DFT results

With PET-OMat-S (machine-learned potential), we obtain for the (110) surface of MgHf2N3I (P4/mmm, no. 123) (9.0 Å film) a surface energy γ of 0.45 J/m^2. With PBE, we obtain for the (100) surface of LaSi2TaO8 (I-4m2, no. 119) (10.3 Å film) an EA of 4.01 eV. Calculations on ordered Mg0.25Cd0.5Zn0.25S (Amm2, no. 38) with HSE06@PBE yield a theoretical E_g of 2.74 eV. With PBEsol, we obtain for WCr2P3 (P-6m2, no. 187) a volume of 12.7 Å³ per atom. Calculations on Co4NiSi10 (R-3m, no. 166) with PBEsol yield an electronic DOS in a window of about ±0.4 eV centered on the Fermi energy of 0.272 states/eV per atom. Calculations on Y2AlSnSi2 (C2/m, no. 12) with revPBE yield a volume of 21.6 Å³ per atom. With optB88-vdW, we obtain for a neutral titanium self-interstitial in Ti5Ge3 (P6_3/mcm, no. 193) (32-atom cell) an electronic DOS in a window of about ±0.4 eV centered on the Fermi energy of 0.779 states/eV per atom. With PBE+D3(BJ), we obtain for a (10-10) film of AlAs (about 14 Å thick, with P for the outermost As) an EA of 3.88 eV. With PBE0@PBE, we obtain for a niobium substitutional on tantalum (site 1 of 2) in LaYTa2O8 (P2, no. 3) (1 in 4) a theoretical max. energy gap near E_F of 6.391 eV and a theoretical ε(lowest unoccupied) − ε(highest occupied) of 6.391 eV. With HSEsol, we obtain for the (11-20) surface of PbCdSeTe (R3m, no. 160) (6.4 Å film) a theoretical minimum direct energy gap of 2.436 eV. With PBE, we obtain for the (100) surface of SnSiO4 (Pmn21) (4.4 Å film) an EA of 6.62 eV. With HSE06@PBE, we obtain for the (001) surface of rutile HfO2 (8.0 Å film) a theoretical minimum direct energy gap of 4.812 eV. Measurements on bulk HfO2 (monoclinic, P21/c) find a smallest direct gap of 5.61 eV (powder, 300 K, diffuse reflectance). Calculations on a gallium substitutional in alpha-Al (1 in 27) with PBE yield an electronic DOS in a window of about ±0.4 eV centered on the Fermi energy of 0.413 states/eV per atom. With PBEsol, we obtain for a sheet of BiSbTe3 a lattice constant a of 4.287 Å, a b-axis length of 7.440 Å and a separation of the outermost nuclei along the surface normal of 7.471 Å. Calculations on a neutral silicon-on-magnesium antisite (site 1 of 2) in ordered Mg2Ge0.5Si0.5O4 (P3m1, no. 156) (28-atom cell) with PW91 yield a theoretical max. energy gap near E_F of 1.702 eV and a theoretical ε(lowest unoccupied) − ε(highest occupied) of 1.078 eV. With PBE, we obtain for Sr2ZrSnO6 (C2/m, no. 12) an electron effective mass m* of 0.46 m0. Calculations on the (0001) surface of RhPd2 (P-3m1, no. 164) (13.5 Å film) with r2SCAN yield a theoretical E_g of 0.00 eV. Calculations on a neutral magnesium-site vacancy (next to 1 Se and 3 Te) in ordered MgSe0.5Te0.5 (Pmn2_1, no. 31) (32-atom cell) with r2SCAN yield an avg. 1NN radial relaxation around the defect (+ outward, − inward) of -0.308 Å and a maximum atomic displacement in the host lattice of 0.766 Å. With PBE, we obtain for a sulfur substitutional on nitrogen (site 1 of 4) in Hf2Ti3CN4 (R3m, no. 160) (25% S) an electronic DOS in a window of about ±0.4 eV centered on the Fermi energy of 0.388 states/eV per atom. Calculations on the (001) surface of AgAl3 (C2/m, no. 12) (9.6 Å film) with PBEsol yield a surface energy γ of 1.04 J/m^2. With PBEsol, we obtain for the (100) surface of AlNO4 (I-4, no. 82) (9.2 Å film) an EA of 4.60 eV. With PBEsol, we obtain for a sheet of SnCuO2 (P4mm, no. 99) (3 layers) (remark: doubtful) an electronic DOS g(E_F) of 0.276 states/eV per atom. With MACE-MPA-0+D3(BJ) (machine-learned potential), we obtain for GaAl2PAs2 (Imm2, no. 44) a volume of 21.9 Å³ per atom. With LDA, we obtain for a (11-20) film of TaN (about 10 Å thick, with W for the outermost Ta) an electronic DOS in a window of about ±0.2 eV centered on the Fermi energy of 0.407 states/eV per atom.